Calculated properties

Task: estimate the an estimate of Eu²⁺'s light (r²SCAN+U ΔSCF and a learned potential's force constants, scaled to measurement) result for SrMgSi2O6 (C2/c).
Answer: estimated energy of Eu²⁺'s 5d-4f emission 2.69 eV